Calculated properties

With GGA-PBEsol, we obtain for a VMn$_{2}$Zn(110) slab (P4/mmm) (6.2 Å thick) (remark: doubtful) a magnetic moment per atom of 0.97 μB/atom. With PBEsol+SOC, we obtain for beta-USi$_{2}$ (P6/mmm) a magnetic moment per atom of 0.34 μB/atom. With r2SCAN+D3(BJ), we obtain for VSe$_{2}$ (P$\bar{6}$m2) a magnetic moment per atom of 0.33 μB/atom. Calculations on the (001) surface of VAlF5 (Immm) (7.6 Å film) with PBEsol+U yield a magnetic moment per atom of 0.43 μB/atom. Calculations on a slab cut parallel to the (110) plane of WCr$_{3}$ (~8 Å thick, outermost Cr replaced by Fe) with GGA-PBEsol yield a magnetic moment per atom of 0.76 μB/atom. Calculations on a (0001) film of Ta2Nb5 (about 13 Å thick ({111} on the underlying cubic axes), with V for the outermost Ta) with r2SCAN meta-GGA yield a magnetic moment per atom of 0.33 μB/atom. Calculations on half-Heusler ErNiSb (F-43m) with HSE12 yield a magnetic moment per atom of 1.00 μB/atom. Calculations on a Ba$_{2}$CrO$_{3}$F(100) slab (P4/nmm) (3.9 Å thick) with HISS yield a magnetic moment per atom of 0.43 μB/atom. With HSE06 hybrid DFT, we obtain for a U$_{2}$N$_{2}$Te(101) slab (I4/mmm) (11.0 Å thick) a magnetic moment per atom of 0.80 μB/atom. With HISS, we obtain for a K$_{2}$NiO$_{2}$(110) slab (I4/mmm) (11.1 Å thick) a magnetic moment per atom of 0.40 μB/atom. With r2SCAN meta-GGA, we obtain for a CoCu$_{3}$(010) slab (C2/m) (3.7 Å thick) a magnetic moment per atom of 0.50 μB/atom. Calculations on a CoPtZn$_{2}$(110) slab (Fm$\bar{3}$m) (10.4 Å thick) with GGA-PBEsol (remark: doubtful) yield a magnetic moment per atom of 0.19 μB/atom. With DFT-LDA, we obtain for a two-dimensional crystal of NbFeSe$_{2}$ (P2$_{1}$/c) (1 ML) a magnetic moment per atom of 0.47 μB/atom. Calculations on a VSnS$_{4}$(110) slab (Imma) (7.4 Å thick) with HSEsol (remark: doubtful) yield a magnetic moment per atom of 0.11 μB/atom. Calculations on UBiTe (P4/nmm) with HSE06 hybrid DFT yield a magnetic moment per atom of 0.96 μB/atom. When it is measured, the saturation moment per atom is 0.7333 μB (single crystal, along c, 2 K, VSM magnetisation against field). With r2SCAN+rVV10, we obtain for MgFe4Sn6 (I-42m) a magnetic moment per atom of 0.77 μB/atom. Calculations on a RuCoCu(10$\bar{1}$0) slab (P$\bar{3}$m1) (8.9 Å thick) with GGA-PBEsol yield a magnetic moment per atom of 0.60 μB/atom. Calculations on TiRhCoSn (F$\bar{4}$3m) with rVV10 (remark: not the ground state) yield a magnetic moment per atom of 0.48 μB/atom. Calculations on Ti$_{5}$FeN$_{6}$ (C2/m) with GGA-PBEsol (remark: not the ground state) yield a magnetic moment per atom of 0.32 μB/atom. Calculations on Co2Ni3Al2 (C2/m) with AM05 yield a magnetic moment per atom of 0.42 μB/atom. With GGA-PBEsol, we obtain for a CuNb$_{2}$O$_{6}$(100) slab (P$\bar{1}$) (10.9 Å thick) (remark: not the ground state) a magnetic moment per atom of 0.11 μB/atom. With HSE06 hybrid DFT, we obtain for Fe$_{5}$Co$_{3}$PtNi (P4mm) a magnetic moment per atom of 2.29 μB/atom. Calculations on the (100) surface of FePd2Cu (I4/mmm) (9.7 Å film) with HSE06 hybrid DFT (remark: doubtful: the cells may be in different spin or electronic states, so their differences needn't come from the stated change) yield a magnetic moment per atom of 1.00 μB/atom. With HSE06 hybrid DFT, we obtain for low-temperature orthorhombic La$_{2}$NiO$_{4}$ (remark: doubtful: the run may have ended in a false, metastable or unconverged electronic or spin state) a magnetic moment per atom of 0.08 μB/atom. Calculations on a Sc$_{3}$Co$_{2}$Pd(110) slab (P4/mmm) (8.9 Å thick) with r2SCAN+rVV10 yield a magnetic moment per atom of 0.15 μB/atom. With r2SCAN meta-GGA, we obtain for the (001) surface of Mn2Ge (I4/mmm) (6.1 Å film) a magnetic moment per atom of 1.51 μB/atom. With optPBE-vdW, we obtain for Mn$_{3}$Ge (Pm$\bar{3}$m) a magnetic moment per atom of 1.24 μB/atom. Experimentally, Mn3Ge (D0_22, I4/mmm) has a saturation moment per atom of 0.23 μB (298 K, composition Mn3.4Ge). With HSE06 hybrid DFT, we obtain for a (100) film of CsVS3 (about 10 Å thick (on the ordered crystal's own axes), with O for the outermost S) a magnetic moment per atom of 0.10 μB/atom. With HSE06 hybrid DFT, we obtain for the (100) surface of Y2MnAsO8 (I-4m2) (10.6 Å film) a magnetic moment per atom of 0.17 μB/atom. With GGA-PBEsol, we obtain for FeMn$_{3}$Co$_{2}$Pt$_{4}$ (Amm2) (remark: not the ground state) a magnetic moment per atom of 1.68 μB/atom. Calculations on Ni$_{2}$Cu$_{4}$Al (R3m) with GGA-PBEsol yield a magnetic moment per atom of 0.03 μB/atom. With r2SCAN meta-GGA, we obtain for the (101) surface of U2SbN2 (I4/mmm) (3.6 Å film) a magnetic moment per atom of 0.61 μB/atom.